Simulation summary

At the PBEsol+D3(BJ) level, Al2Cs2P2S in C2/m (-2% biaxial strain parallel to (001)) shows a volume per atom of 25 Å³ per atom. At the GGA-PBEsol level, AlInPAs in P3m1 shows a volume per atom of 24 Å³ per atom. According to MACE-MPA-0 (machine-learned potential), RhFe2Ta in I4/mmm has a volume per atom of 14 Å³ per atom. At the GGA-PBEsol level, Co2AgBO4 in I-42m (remark: not the ground state) shows a volume per atom of 10 Å³ per atom. According to rVV10, P in P2/m (+1% uniaxial deformation along [010]) has a volume per atom of 21 Å³ per atom. In experiments on unstrained P (Cmce), the volume is 19.03 Å³/atom (293 K, diffraction). At the Tersoff (force field) level, wurtzite ZnO in P63mc (-0.75% biaxial strain in the (10-10) plane) shows a volume per atom of 12 Å³ per atom. As measured, unstrained ZnO (P63mc) has a volume of 11.90 Å³/atom (293 K, diffraction). According to GGA-PBEsol, InMgBr2Cl in P4/mmm (+2% uniaxial deformation along [110]) has a volume per atom of 27 Å³ per atom. At the r²SCAN level, Fe2LaGe2 in I4/mmm shows a volume per atom of 17 Å³ per atom. At the PET-OMat-S (machine-learned potential) level, BiOsNb in F-43m shows a volume per atom of 21 Å³ per atom. According to PET-MAD-S 1.6 (machine-learned potential), Bi2O2Se in I4/mmm has a volume per atom of 19 Å³ per atom. Measurements on Bi2O2Se (I4/mmm) find a volume of 18.49 Å³/atom (diffraction). According to HISS+SOC, Ti2NiHfSi4 in Pm has a volume per atom of 15 Å³ per atom. At the GGA-PBEsol level, In2Al3P5 in Imm2 shows a volume per atom of 22 Å³ per atom. At the GGA-PBEsol level, 15R-SiC in R3m (+0.8% biaxial strain in the (11-20) plane) shows a volume per atom of 10 Å³ per atom. As measured, unstrained SiC (P3m1) has a volume of 10.34 Å³/atom (diffraction). At the r²SCAN level, WO3 in Pbcn (+1% uniaxial strain along [100]) shows a volume per atom of 14 Å³ per atom. Measurements on unstrained WO3 (P21/c) find a volume of 13.22 Å³/atom (diffraction). At the PET-OMAD-S+D3(BJ) (machine-learned potential) level, chalcopyrite CuBSe2 shows a volume per atom of 16 Å³ per atom. At the DFT-LDA level, YSrBa2 in Pmmm shows a volume per atom of 43 Å³ per atom. According to GGA-PBEsol, Ga4C3 in R-3m has a volume per atom of 12 Å³ per atom. According to PET-OMAD-S (machine-learned potential), TeO2 in Fdd2 (at 10 GPa) (remark: doubtful: it relaxed to a cell whose proportions differ from the given one's by over 8%) has a volume per atom of 13 Å³ per atom. As measured, TeO2 (P41212) at ambient pressure has a volume of 14.66 Å³/atom (diffraction). At the GGA-PBEsol level, GaAl2InP4 in Pmm2 shows a volume per atom of 21 Å³ per atom. According to GGA-PBEsol, AgZr3 in Pm-3n has a volume per atom of 21 Å³ per atom. In the lab, AgZr3 (P4/mmm) shows a volume of 20.78 Å³/atom (diffraction). At the GGA-PBEsol level, Mg2GeO4 in I-42d shows a volume per atom of 12 Å³ per atom. Measurements on Mg2GeO4 (Fd-3m) find a volume of 10.01 Å³/atom (diffraction). According to HSE, inverse perovskite PbSr3O (-1% biaxial strain parallel to (110)) has a volume per atom of 27 Å³ per atom. When unstrained PbSr3O (Pm-3m) is measured, the volume is 27.32 Å³/atom (diffraction). At the HSE03 level, InMg2N in R-3m shows a volume per atom of 17 Å³ per atom. According to GGA-PBEsol, alpha-ThSi2-type LaGe2 has a volume per atom of 23 Å³ per atom.